Q: What does DFT-PBEsol give for the (001) surface of CoF2 [P42/mnm] (8.0 Å film)?
A: The largest spin moment on one atom is 2.653 μB.

Q: What does DFT-r2SCAN give for a neutral O vacancy in rutile TiO2 [P42/mnm] (24-atom cell)?
A: The largest spin moment on one atom is 0.342 μB.

In experiments on Ag1 Ce1 Sb2 (P4/nmm), the ordered moment is 0.33 μB (tetragonal ZrCuSi2 type, for Ce, neutron powder diffraction).
Task: estimate the DFT-PBEsol result for tetragonal Ag1 Ce1 Sb2 [No. 129].
Answer: largest spin moment on one atom 0.525 μB

Task: estimate the WC result for cubic Ag3 Co1 [No. 221].
Answer: largest spin moment on one atom 1.704 μB

Q: What does DFT-PBEsol give for Ni replacing Cu (NiCu) in tetragonal Cu1 Na1 O1 [No. 139] (1 out of 12)?
A: The largest spin moment on one atom is 0.749 μB.

Q: What does DFT (LDA) give for a sheet of CrSBr [Pmmn] (1 layer)?
A: The largest spin moment on one atom is 3.136 μB.

Task: estimate the DFT-PBEsol result for a neutral C interstitial in L10 NiFe [P4/mmm] (under -4.5% of biaxial strain in the (001) plane, 32-atom cell) (remark: doubtful).
Answer: largest spin moment on one atom 2.368 μB

Q: What does DFT-PBE give for Rb2KCrF6 [Fm-3m]?
A: The largest spin moment on one atom is 2.808 μB.